{"compound": "NiPS3", "space_group": "C2/m", "method": "rev-vdW-DF2", "calculated minimum direct energy gap [eV]": 0.617, "experiment": "band gap = 1.6 eV (monoclinic, approximate)"}
{"compound": "CuTe2Br", "system": "two-dimensional (2D) nanosheet", "method": "HSE06", "calculated minimum direct energy gap [eV]": 2.150}
{"compound": "tetragonal PbTiO3", "system": "+0.8% uniaxial strain parallel to [110]", "method": "GW (G0W0@LDA)", "calculated minimum direct energy gap [eV]": 3.613}
{"compound": "Bi2Sb2Se3Te3", "space_group": "Pm", "system": "(001) biaxial strain, ε = -0.5%", "method": "HSE06", "calculated minimum direct energy gap [eV]": 0.470}
{"compound": "HfS3", "system": "two-dimensional (2D) nanosheet, +2.4% equibiaxial in-plane strain", "method": "HSE06", "calculated minimum direct energy gap [eV]": 2.101}
{"compound": "fluorite-type SiO2", "space_group": "Fm-3m", "method": "PBEsol+D3(BJ)", "calculated minimum direct energy gap [eV]": 1.873, "experiment": "SiO2 (P42/mnm): optical gap = 8.75 eV (single crystal, 290 K, optical absorption threshold)"}
{"compound": "ordered Sn0.125Si0.875C", "space_group": "P3m1", "system": "(0001) biaxial strain, ε = -0.8%", "method": "PBE", "calculated minimum direct energy gap [eV]": 2.255}
{"compound": "As4P3Br3", "system": "two-dimensional (2D) nanosheet, uniaxially strained by -2.4% along a shortest lattice vector", "method": "PBE", "calculated minimum direct energy gap [eV]": 1.136}
{"compound": "SbB2N3", "space_group": "Cm", "method": "PBE", "calculated minimum direct energy gap [eV]": 0.677}
{"compound": "Zn2InGaO5", "space_group": "P63/mmc", "method": "HSE06@PBE", "calculated minimum direct energy gap [eV]": 2.873, "experiment": "band gap = 3.16 eV (powder, diffuse reflectance)"}
{"compound": "Tl3AsS3", "space_group": "R3m", "system": "(11-20) biaxial strain, ε = -1%", "method": "LDA", "calculated minimum direct energy gap [eV]": 0.588}
{"compound": "LiInHf2O6", "space_group": "Pmm2", "method": "PBE0@PBE", "calculated minimum direct energy gap [eV]": 4.600}
{"compound": "GaAlO3", "space_group": "R3", "method": "HSE06@PBE", "calculated minimum direct energy gap [eV]": 5.895, "experiment": "GaAlO3 (alloy, R-3c): band gap = 6.45 eV (film, XPS energy-loss onset)"}
{"compound": "KPb2PF2", "space_group": "P-6m2", "system": "under an applied pressure of 2 GPa", "method": "PBE", "calculated minimum direct energy gap [eV]": 1.188}
{"compound": "InB7N8", "space_group": "Amm2", "method": "HSE06@PBE", "calculated minimum direct energy gap [eV]": 2.297}
{"compound": "Al2B4N3As3", "space_group": "Amm2", "system": "at the lattice parameters of Al2B4N3P3", "method": "HSEsol", "calculated minimum direct energy gap [eV]": 1.701}
{"compound": "YAl2N3", "space_group": "P-3m1", "method": "HSEsol", "calculated minimum direct energy gap [eV]": 2.550}
{"compound": "Li2TaNbO6", "space_group": "I4mm", "method": "HSE06@PBE", "calculated minimum direct energy gap [eV]": 3.954}
{"compound": "Cu2S", "space_group": "Pn-3m", "system": "-1.5% biaxial strain in the (001) plane", "method": "r2SCAN", "calculated minimum direct energy gap [eV]": 1.525, "experiment": "Cu2S (γ (chalcocite), P21/c): smallest direct gap = 1.83 eV (film, 300 K, transmission and reflection)"}
{"compound": "ordered SnS0.5Se0.5", "space_group": "Pmn2_1", "system": "(010) biaxial strain, ε = +2%", "method": "GLLB-SC", "calculated minimum direct energy gap [eV]": 1.641}
{"compound": "ZnIn2Te4", "space_group": "I-4", "system": "(001) biaxial strain, ε = +0.8%", "method": "HSE06@PBE", "calculated minimum direct energy gap [eV]": 1.434, "experiment": "unstrained ZnIn2Te4 (I-4): smallest direct gap = 1.87 eV (reflectivity)"}
{"compound": "ordered AlP0.75As0.25", "space_group": "Amm2", "method": "B3LYP", "calculated minimum direct energy gap [eV]": 2.975}
{"compound": "CsCuO", "space_group": "I4/mmm", "method": "mBJ", "calculated minimum direct energy gap [eV]": 1.816}
{"compound": "RbAsF6", "space_group": "R-3", "method": "GW (G0W0@PBE)", "calculated minimum direct energy gap [eV]": 10.60}